MACE-MPA-0 (machine-learned potential) run on CoZnAl in F4̄3m, #216 finished: B0 = 109 GPa
GGA-PBEsol run on Cs₂CuAlCl₆ in P3̄m1, #164 finished: B0 = 16 GPa
MACE-MPA-0 (machine-learned potential) run on ordered Na₀.₅Li₀.₅TaO₃ in R3, #146 finished: B0 = 71 GPa
GGA-PBE run on In2PAs in P-4m2 finished: B0 = 53 GPa
MACE-MPA-0 (machine-learned potential) run on NbHfO₄ in Cmmm, #65 finished: B0 = 210 GPa
PET-OMat-S (machine-learned potential) run on Ag₃Ga₅ in Amm2, #38 finished: B0 = 56 GPa
PET-OMat-S (machine-learned potential) run on TaSiC₂ in P3m1, #156 finished: B0 = 192 GPa
LDA run on cubic barium zirconium oxide in Pm3̄m, #221, initial space group: Pm-3m finished: B0 = 175 GPa
Stillinger-Weber (force field) run on Cd₂ZnS₃ in P3m1, #156, with the lattice vectors of Cd₂ZnSe₃ finished: B0 = 49 GPa
GGA-PBE run on L12 NbZn₃ finished: B0 = 123 GPa
GGA-PBEsol run on osbornite (titanium(III) nitride) finished: B0 = 302 GPa [measured: bulk modulus = 325 GPa (cubic)]
PET-OMat-S (machine-learned potential) run on Sc3AuN in Pm-3m finished: B0 = 111 GPa
EAM (force field) run on Ta₃WMo₃ in R3m, #160 finished: B0 = 233 GPa
GGA-PBEsol run on ZrSiN2 in P4/mmm finished: B0 = 205 GPa
PET-OMAD-S (machine-learned potential) run on Nb₂MoGe₂Si₄ in Cm, #8 finished: B0 = 162 GPa
GGA-PBEsol run on LuAlP₂ in P3m1, #156 finished: B0 = 68 GPa
GGA-PBE run on Li2CdSiSe4 in I-4 finished: B0 = 33 GPa
GGA-PBEsol run on tritin tetranitride (Sn₃N₄) in I4̄3d, #220 finished: B0 = 75 GPa [measured: Sn3N4 (Fd-3m): bulk modulus = 158 GPa (powder, high-pressure X-ray diffraction in argon)]
GGA-PBEsol run on B₃Al₅N₈ in Pm, #6 finished: B0 = 239 GPa
r2SCAN+D3(BJ) run on ordered Hf₀.₅Zr₀.₅S₂ in P3m1, #156 finished: B0 = 39 GPa
GGA-PBE run on WO3 in P4/nmm finished: B0 = 156 GPa [measured: WO3 (P21/c): bulk modulus = 27 GPa]
MACE-MPA-0 (machine-learned potential) run on Pb5S2Se3 in C2/m finished: B0 = 46 GPa
GGA-PBEsol run on ordered Pt₅TlAs₀.₅P₀.₅ in Pmmm, #47 finished: B0 = 219 GPa
GGA-PBEsol run on PbCuO₂ in P4/mmm, #123 finished: B0 = 124 GPa